Calculated properties

MACE-MPA-0 (machine-learned potential) run on TaVC in No. 164 finished: cell volume per atom = 12.5 A^3/atom
PBEsol run on L12 MnPt₃ finished: mean density of states in a window of roughly ±0.2 eV centred on E_F = 0.817 states/eV per atom, mean carrier speed at the Fermi energy = 3.917 10⁵ m/s, spin polarization near E_F = 23.87 %, maximum local spin moment = 3.792 μB [measured: ordered moment = 3.6 μB (Cu3Au type, for Mn, 77 K, neutron diffraction and magnetization)]
PBEsol run on Sr₂HfTiO₆ in No. 87 finished: unit-cell edge length a = 5.601 angstrom, c = 8.052 angstrom, density = 6.543 g/cm^3, mean nearest-neighbour (NN) spacing = 2.096 angstrom
PBE run on Ag₃CuI₄ in No. 215 finished: harmonic average of the effective mass of holes over crystal directions = 0.476 mₑ
PBEsol run on Cu3TeS3Cl in R3m, +1% biaxial strain in the (0001) plane finished: strain energy per atom = 1.144 meV per atom, average in-plane stress (tensile positive) = 1.035 GPa
PBE run on LaGdCuO4 in I4mm, +0.75% biaxial strain in the (001) plane finished: unit-cell edge length a = 3.993 angstrom, c = 12.27 angstrom, density = 7.191 g/cm^3, mean nearest-neighbour (NN) spacing = 2.184 angstrom, minimum first-shell distance around Cu = 1.997 angstrom, longest Cu–neighbour distance in the first coordination sphere = 1.997 angstrom
GW (G0W0 from PBE) run on GaAlO₃ in No. 155 finished: calculated E_g = 6.33 eV [measured: GaAlO3 (alloy, R-3c): band gap = 6.45 eV (film, XPS energy-loss onset)]
PBE+U run on double perovskite La₂CrFeO₆ in No. 14 finished: heat of formation = -3.03 eV/atom
rigid-ion Morse (force field) run on cubic ZrO2 in Fm-3m finished: ΔE (vs. Pca21 phase) = 17.92 meV per atom
PBE run on ordered WS₀.₇₅Se₁.₂₅ in No. 8, Cm ordering, 50% unlike pairs finished: calculated E_g = 0.92 eV
PBEsol run on Fe₃Co₅ in No. 25, under biaxial strain of +1.6% in the (010) plane (remark: doubtful) finished: unit-cell edge length a = 2.477 angstrom, cell length b = 7.820 angstrom, c = 4.292 angstrom, density = 9.233 g/cm^3, mean nearest-neighbour (NN) spacing = 2.413 angstrom, minimum first-shell distance around Co = 2.405 angstrom
LDA (VWN) run on vanadium nitride in No. 129 finished: total DOS at the Fermi energy = 0.778 states/eV per atom, mean carrier speed at the Fermi energy = 4.523 10⁵ m/s
r2SCAN+rVV10 run on germanium monosulfide, sheet, at the lattice parameters of GeSe finished: calculated E_g = 1.78 eV
PBEsol run on PbSi3C4 in P3m1 finished: cell volume per atom = 12.1 A^3/atom
PBE run on Fe₉PtNi₂ in No. 123 finished: calculated E_g = 0.00 eV
PBEsol run on MoPt₂Si₃ in No. 26 finished: cell volume per atom = 14.5 A^3/atom [measured: volume = 14.57 Å³/atom (293 K, diffraction)]
SCAN run on hafnium germanate in No. 115 finished: calculated direct gap E_g,dir = 1.357 eV
SCAN run on CoAg in No. 187, treated as non-magnetic finished: energy relative to the ferromagnetically initialized state = 895.5 meV per Co atom
PBEsol run on InLiO in No. 111 finished: heat of formation = -0.96 eV/atom
HSE06@PBE run on lithium gallium selenide in No. 43 finished: calculated E_g = 2.85 eV [measured: LiGaSe2 (Pna21): band gap = 3.3 eV (powder, diffuse reflectance)]
LDA run on PbZnSeTe in No. 25 finished: heat of formation = -0.26 eV/atom
SCAN run on MnPb in No. 198 finished: mean density of states in a window of roughly ±0.2 eV centred on E_F = 0.646 states/eV per atom, spin polarization near E_F = -44.76 %, maximum local spin moment = 3.755 μB
PET-MAD-S 1.6 (machine-learned potential) run on Ti₃VC₂N₂ in No. 8, under biaxial strain of -1.2% in the (001) plane finished: cell volume per atom = 9.4 A^3/atom
rVV10 run on ordered W₀.₂₅Mo₀.₇₅ in No. 10, +3% uniaxial strain parallel to [100] finished: mean density of states in a window of roughly ±0.2 eV centred on E_F = 0.590 states/eV per atom, mean carrier speed at the Fermi energy = 6.702 10⁵ m/s, strain energy per atom = 11.90 meV per atom, uniaxial normal stress (compression negative) = 7.934 GPa